{"compound": "monoclinic MgCdZn₂S₄", "space_group": "Pm", "method": "rSCAN", "theoretical minimum direct band gap [eV]": 2.410}
{"compound": "Ge2SSe", "space_group": "R-3m", "system": "at 2 GPa", "method": "GW (G0W0 from PBE)", "remark": "doubtful: the gap is so narrow that the bands may be crossed or inverted", "theoretical energy band gap [eV]": 0.07, "measured": "Ge2SSe (alloy, Pnma) at ambient pressure: band gap 1.28 eV (optical absorption)"}
{"compound": "rhombohedral sodium indate", "space_group": "R-3m", "method": "GLLB-SC", "me* [m_0]": 0.37}
{"compound": "hexagonal Eu₂AgCuP₂", "space_group": "P-6m2", "method": "MACE-MPA-0 (machine-learned potential)", "V/N [Å3/atom]": 21.1}
{"compound": "monoclinic Ni₄Cd₃Ge₃", "space_group": "P2/m", "system": "under 5 GPa", "method": "GGA-PBEsol", "maximum distance from Cd to its first-shell neighbors [Å]": 3.080, "(V − V0)/V0 [%]": -3.693}
{"compound": "B2 ErZn", "space_group": "Pm-3m", "system": "under uniaxial strain of -1% in the [110] direction", "method": "GGA-PBE", "net magnetic moment μ [Bohr magnetons per atom]": 1.19}
{"compound": "trigonal Ge₂Ga₂O₅", "space_group": "P-3m1", "method": "HSE", "theoretical energy band gap [eV]": 1.41}
{"compound": "monoclinic InGaAlP₃", "space_group": "Cm", "method": "GGA-PBEsol", "mh* (harmonic average over directions) [m_0]": 0.254, "G_Hill [GPa]": 42.52, "Young's modulus (Voigt–Reuss–Hill average) [GPa]": 108.2, "Hill-averaged Poisson ratio": 0.272, "hardness (Vickers, empirical estimate) [GPa]": 6.421}
{"compound": "YVZr2", "space_group": "P3m1", "method": "GGA-PBE", "theoretical energy band gap [eV]": 0.00}
{"compound": "PbSnAs2", "space_group": "R3m", "method": "vdW-DF", "remark": "doubtful: it includes the strain energy of another functional's geometry", "E_form [eV/atom]": 0.04}
{"compound": "cubic Ta₄AlTe₄Se₄", "space_group": "F-43m", "method": "GGA-PBEsol", "V/N [Å3/atom]": 24.6}
{"compound": "orthorhombic W₃PtSi₅", "space_group": "Imm2", "method": "SevenNet-0 (machine-learned potential)", "remark": "without LO-TO splitting", "highest-frequency Γ mode without LO–TO splitting [1/cm]": 325}